Compound; Symmetry; Case; Theory; Remark; Result; measured
Zn6Be21GeTe28; R3; (3-2-12) surface; r²SCAN; -; surface formation energy 0.34 J m⁻²; -
Ta3Lu6C8; P-31m, no. 162; -; r²SCAN; the magnetic order is undecided; "maximum local magnetic moment 0.04 Bohr magnetons; μ0M 0.04 T; magnitude of the spin polarisation P at the Fermi energy 11 %"; -
Ti8ZrSi15O48; P1, no. 1; -; r2SCANh; -; "mass per unit volume 3.26 g/cm3; formation energy with respect to competing phases 52 meV atom⁻¹"; -
CdLi2SiSe4; P2_1, no. 4; -; r2SCAN+rVV10; -; "mass per unit volume 4.08 g/cm3; formation energy with respect to competing phases 8 meV atom⁻¹; E_coh 3.47 eV per atom"; -
BeGeN2; Pbam, no. 55; -; a search for surface states (r2SCAN); -; "calculated part of the energy gap Eg taken up by surface states 0.04 eV; calculated intrusion of filled surface bands into the bulk gap 0.00 eV; calculated band gap narrowing due to unoccupied surface states 0.04 eV"; -
CuTiH; P4/nmm, no. 129; -; r2SCAN+rVV10; -; incompressibility 153 GPa; -
TiNiSi; P-62m; (11-21) surface; r²SCAN; -; surface formation energy 2.19 J m⁻²; -
AlLiC; P4/nmm, no. 129; -; r²SCAN; -; formation energy -0.09 eV per atom; -
Hf2Y; P6/mmm, no. 191; -; r²SCAN; -; incompressibility 78 GPa; -
Al3AcTe6; P4/ncc, no. 130; Br atom occupying a Te lattice site (Br(Te)); the study of a defect in HSE06 (with r2SCAN+rVV10's lattice and size correction); -; "HSE06 depth of the Br donor level below the CBM 0.08 eV; HSE06 acceptor ionisation energy of the defect, measured from the top of the valence band 2.00 eV; HSE06-calculated depth ΔE of the deepest defect level from the closer of Ec and Ev 0.08 eV"; -
HgCa16Ba7Br48; P31m, no. 157; -; r2SCAN0; -; formation energy -2.37 eV per atom; -
Mn5Ge3; I4/mcm, no. 140; -; r²SCAN; -; magnetization M 0.00 μ_B/atom; Mn5Ge3 (P63/mcm): net moment = 1.62 μB/atom (on a bulk sample)